Calculated properties

We ran r2SCAN meta-GGA on Rb3(AsF6)Cl2 (space group C2/m, monoclinic) and found that its atomic volume is 24.6 Å³ per atom. We ran r2SCAN meta-GGA on RbPaO3 (space group Pm-3m) and found that its atomic volume is 16.8 Å³ per atom. We ran r2SCAN meta-GGA on Cs3Au2Br (space group Immm, orthorhombic) and found that its atomic volume is 48.5 Å³ per atom. We ran r2SCAN meta-GGA on Zr2Au3 (space group P4/nmm, tetragonal) and found that its atomic volume is 19.2 Å³ per atom. When LaCuSi (space group I41md) is calculated with r2SCAN meta-GGA, the atomic volume is 21.4 Å³ per atom. Experiment gives LaCuSi (P63/mmc) a volume of 21.41 Å³/atom (diffraction). When ScAg5Zn2 (space group Amm2) is calculated with r2SCAN meta-GGA, the atomic volume is 17.1 Å³ per atom. When La2TiIr4P3 (space group P-4m2, tetragonal) is calculated with r2SCAN meta-GGA, the atomic volume is 17.4 Å³ per atom. When Sc2Pt9Ag (space group P4/mmm, tetragonal) is calculated with r2SCAN meta-GGA, the atomic volume is 15.7 Å³ per atom. We ran r2SCAN meta-GGA on La5Ga2Sn (space group I4/mcm) and found that its atomic volume is 31.3 Å³ per atom. We ran r²SCAN+rVV10 on C14H14Br2O2Se (space group P-1) and found that its atomic volume is 11.1 Å³ per atom. We ran r2SCAN meta-GGA on RbNa7Co2O6 (space group C2/m, monoclinic) and found that its atomic volume is 15.5 Å³ per atom. Experiment gives it a volume of 15.90 Å³/atom (diffraction). When Pd2MnAl (space group P4/mmm, tetragonal) is calculated with r2SCAN meta-GGA, the atomic volume is 14.5 Å³ per atom. When Rb3Ag2Br7 (space group I4/mmm, tetragonal) is calculated with r²SCAN+rVV10, the atomic volume is 32.2 Å³ per atom. We ran r2SCAN meta-GGA on CaRh2Sn2 (space group P4/nmm, tetragonal) and found that its atomic volume is 21.3 Å³ per atom. When C19H18N2O (space group Cc, monoclinic) is calculated with r²SCAN+rVV10, the atomic volume is 8.9 Å³ per atom. When Sc2ZrCu4Ge4 (space group Immm, orthorhombic) is calculated with r2SCAN meta-GGA, the atomic volume is 15.7 Å³ per atom. We ran r²SCAN+rVV10 on Cs2LiCmAt6 (space group Fm-3m, cubic) and found that its atomic volume is 46.2 Å³ per atom. When SmMgPd (space group P-62m, hexagonal) is calculated with r2SCAN meta-GGA, the atomic volume is 22.3 Å³ per atom. We ran r2SCAN meta-GGA on Cd3F4 (space group Cmmm, orthorhombic) and found that its atomic volume is 15.7 Å³ per atom. We ran r2SCAN meta-GGA on Ca2Zn2Sn (space group Immm, orthorhombic) and found that its atomic volume is 24.0 Å³ per atom. We ran r2SCAN meta-GGA on MoRh3Zn2 (space group P4/mmm) and found that its atomic volume is 13.7 Å³ per atom. We ran r2SCAN meta-GGA on ScRhSi (space group P-62m, hexagonal) and found that its atomic volume is 15.7 Å³ per atom. When HfPd5Al (space group P4/mmm, tetragonal) is calculated with r2SCAN meta-GGA, the atomic volume is 15.9 Å³ per atom. When Ti2Rh3Zn (space group P4/mmm, tetragonal) is calculated with r2SCAN meta-GGA, the atomic volume is 14.3 Å³ per atom.